Experiment gives LaFeO3 (Pnma) at ambient pressure an ordered moment of 4.6 μB (for Fe). With PBE, we obtain for LaFeO3 in R-3c (at 12 GPa) a mean density of states in a window of roughly ±0.2 eV centred on EF of 0.517 states/eV per atom, a near-EF spin polarization of -66.33 % and a highest spin moment of any atom of 2.313 μB. In the lab, Co0.75Mn0.25 (alloy, Fm-3m) shows an ordered moment of 0.6 μB (for Co, average moment). With PBE, we obtain for MnCo3 in P4/mmm, no. 123 a mean density of states in a window of roughly ±0.2 eV centred on EF of 1.186 states/eV per atom, an average vF of 2.056 10⁵ m/s, a near-EF spin polarization of -27.55 % and a highest spin moment of any atom of 2.871 μB. With PBEsol, we obtain for RhSn in P213 (-1% uniaxial strain along [110]) (remark: doubtful) a mean density of states in a window of roughly ±0.2 eV centred on EF of 0.246 states/eV per atom. Calculations on Al2GaNAs2 in P3m1, no. 156 (cell parameters taken from Al2GaNP2) with PBE+D3(BJ) yield a mean density of states in a window of roughly ±0.2 eV centred on EF of 0.087 states/eV per atom. Calculations on HgBa2CuO4 in P4/mmm with PBE+D3 yield a mean density of states in a window of roughly ±0.2 eV centred on EF of 0.092 states/eV per atom. Calculations on SMoO6 in P4/mmm with r2SCAN (remark: doubtful) yield a mean density of states in a window of roughly ±0.2 eV centred on EF of 0.113 states/eV per atom. Calculations on HfZrNb2N4 in Pmmm (+1.5% biaxial strain in the (100) plane) with PBEsol yield a mean density of states in a window of roughly ±0.2 eV centred on EF of 0.455 states/eV per atom. Calculations on Fe2PtPdNi4 in Amm2, no. 38 with PBEsol yield a mean density of states in a window of roughly ±0.2 eV centred on EF of 0.831 states/eV per atom, a near-EF spin polarization of -61.65 % and a highest spin moment of any atom of 2.960 μB. Calculations on rock-salt scandium nitride in Fm-3m, no. 225 with LDA yield a mean density of states in a window of roughly ±0.2 eV centred on EF of 0.035 states/eV per atom, a polycrystalline shear modulus in the Voigt-Reuss-Hill approximation of 176.5 GPa, a Hill Young's modulus EH of 421.2 GPa, a single-crystal elastic constant C11 of 466.0 GPa, a single-crystal elastic constant C12 of 110.7 GPa and a single-crystal elastic constant C44 of 175.7 GPa. Calculations on TiTaGe2 in Pmm2 (+2% biaxial strain in the (100) plane) with PBE yield a mean density of states in a window of roughly ±0.2 eV centred on EF of 0.450 states/eV per atom and an average vF of 5.736 10⁵ m/s. Calculations on TaCoCuAl in Pmm2 with LDA yield a mean density of states in a window of roughly ±0.2 eV centred on EF of 0.656 states/eV per atom and an average vF of 3.338 10⁵ m/s. With SCAN, we obtain for B20 chromium monosilicide a mean density of states in a window of roughly ±0.2 eV centred on EF of 0.763 states/eV per atom, a near-EF spin polarization of 37.33 % and a highest spin moment of any atom of 1.336 μB.